Computed values

Q: What does PET-MAD-S 1.6 (machine-learned potential) give for BaNiBr₆ in R3̄m?
A: The V/N is 28.9 Å³/atom.

Q: What does optB88-vdW give for Ba2Ca2Ag4As3P in Cm (remark: doubtful: it includes the strain energy of another functional's geometry)?
A: The energy relative to the composition-weighted average of BaCaAg₂As₂ and BaCaAg₂P₂ in their P3̄m1 forms is 2.345 meV atom⁻¹.

Q: What does PBEsol give for AlNbO₄ in P2/c?
A: The G_VRH is 91.97 GPa, the Hill-averaged Young's modulus is 240.9 GPa, the energy difference ΔE with respect to the C2/m phase is 18.02 meV atom⁻¹, the Poisson's ratio (Voigt–Reuss–Hill average) is 0.310 and the polycrystalline P-wave velocity is 8.103 km/s.

Q: What does PET-OMat-S+D3(BJ) (machine-learned potential) give for Zr₂PbGeS₆Se₂ in Cm?
A: The V/N is 22.8 Å³/atom.

Q: What does HSE06 give for Cd₃BeSeTe₃ in Pmm2 (with the lattice vectors of Hg₃BeSeTe₃)?
A: The frequency of the lowest Γ-point optical mode (negative values denote imaginary frequencies) is 40.00 cm-1.

Task: estimate the PBEsol+DMFT result for GdPd2In in Fm-3m.
Answer: largest long-lived d-shell local moment in the paramagnetic state 0.000 μB, largest unscreened (instantaneous) d-shell local moment 0.731 μB and mass enhancement factor 1.010

Q: What does r2SCAN give for Cu2Ni4Sn3Sb3 in R32?
A: The V/N is 17.5 Å³/atom.

Q: What does HSE06 give for YScGe₂ in Pm?
A: The mean density of states in a window of roughly ±0.4 eV centred on EF is 0.406 states/eV per atom, the highest zone-center phonon frequency of the computed cell is 240.1 cm-1 and the energy relative to the composition-weighted average of ScGe and YGe in their Cmcm forms is 30.29 meV atom⁻¹.

Task: estimate the r2SCAN result for AgSiF₆ in P1̄ (remark: without LO-TO splitting).
Answer: ω_max(Γ) 810 cm-1

Task: estimate the GLLB-SC result for chalcopyrite AgGaTe₂ (under +1.2% shear between [100] and [001]).
Answer: calculated minimum direct band gap 0.805 eV
In experiments on unstrained AgGaTe2 (I-42d), the band gap is 1.32 eV.

Q: What does PBEsol give for BeAg₂TiS₄ in I4̄2m (-2% uniaxial strain parallel to [100])?
A: The calculated minimum direct band gap is 1.085 eV.

Task: estimate the r2SCAN result for Mg₄S₂SeTe in Cm.
Answer: Mg–neighbour distance averaged over the 4 closest atoms 2.573 Å

Task: estimate the HSE06 result for LaHfBiO₆ in P312.
Answer: calculated Eg 3.63 eV

Q: What does TM give for BaGaPO in P3m1?
A: The formation enthalpy is -1.57 eV atom⁻¹.

Q: What does HSE06 give for Si3GeSn2 in P3m1?
A: The compression modulus is 69 GPa.

Task: estimate the MS-B86bl result for Mo2CGe in R3m.
Answer: mean density of states in a window of roughly ±0.2 eV centred on EF 0.568 states/eV per atom and average electron speed at the Fermi level 4.611 10⁵ m/s

Q: What does PBEsol give for In₃Al₂N₄Sb in R3m?
A: The V/N is 16.1 Å³/atom.

Q: What does optB88-vdW give for Cs₄TlI₃Cl₂ in P1 (remark: doubtful: it includes the strain energy of another functional's geometry)?
A: The formation enthalpy is -1.80 eV atom⁻¹.

Q: What does PET-OMat-S (machine-learned potential) give for Cu₄SnSb in P4/mmm (remark: doubtful: the cell is unstable against strain in DFT)?
A: The compression modulus is 91 GPa.

Q: What does r2SCAN give for MgGeN₂ in I4̄2d ((110) biaxial strain, ε = -3.6%)?
A: The strain perpendicular to the (110) plane is 2.999 %.

Q: What does r2SCAN+rVV10 give for cubic perovskite SrFeO3 in Pm-3m (+1.5% biaxial strain in the (110) plane)?
A: The net magnetization is 0.79 Bohr magnetons per atom.
In experiments on unstrained SrFeO3 (Pm-3m), the saturation moment per atom is 0.7 μB (in a saturating field, 4 K, pulsed-field magnetization along [111]).

Q: What does DD-RSH-CAM+SOC give for BaBiBS₄ in C2/m?
A: The calculated minimum direct band gap is 3.104 eV.
As measured, BaBiBS4 (C2/m) has a band gap of 2.34 eV (experimental value quoted from Geng et al.).

Q: What does r2SCAN give for Mn2PtGe in P4/mmm (-3.6% uniaxial strain along [100])?
A: The mean density of states in a window of roughly ±0.2 eV centred on EF is 0.502 states/eV per atom, the average electron speed at the Fermi level is 5.001 10⁵ m/s, the degree of spin polarisation around EF is 12.60 %, the maximum spin magnetic moment on a single atom is 3.980 μB, the ΔE vs. the undeformed cell is 5.844 meV atom⁻¹ and the axial stress under uniaxial loading (tensile positive) is -3.539 GPa.

Q: What does PET-OMat-S+D3(BJ) (machine-learned potential) give for NaHg₂AlS₄ in I4̄2m?
A: The frequency of the lowest Γ-point optical mode (negative values denote imaginary frequencies) is 11.25 cm-1.

Q: What does HISS+SOC give for Mo₄CuAl₃ in P3m1?
A: The calculated Eg is 0.00 eV.

Task: estimate the HSE06 result for Cr2AlB in P63/mmc (+1.6% uniaxial strain along [11-20], other dimensions held).
Answer: frequency of the lowest Γ-point optical mode (negative values denote imaginary frequencies) 137.8 cm-1

Task: estimate the PET-MAD-S 1.6 (machine-learned potential) result for Ca₂YGa₃ in P4/mmm.
Answer: V/N 23.7 Å³/atom

Task: estimate the r2SCAN+rVV10 result for MoP₂ in Cmc2₁.
Answer: mean density of states in a window of roughly ±0.2 eV centred on EF 0.159 states/eV per atom

Task: estimate the PBEsol result for HgF2 in Pnma.
Answer: V/N 13.0 Å³/atom
Measurements on HgF2 (Fm-3m) find a volume of 14.17 Å³/atom (diffraction).

Task: estimate the PET-MAD-S 1.6 (machine-learned potential) result for La₂SbTe in R3m.
Answer: frequency of the lowest Γ-point optical mode (negative values denote imaginary frequencies) 84.77 cm-1

Q: What does PET-MAD-S 1.6 (machine-learned potential) give for LaIrPoO₆ in P312 (remark: without LO-TO splitting)?
A: The ω_max(Γ) is 625 cm-1.

Q: What does PET-OMat-S (machine-learned potential) give for rock salt CdSe?
A: The highest zone-center phonon frequency of the computed cell is 146.5 cm-1.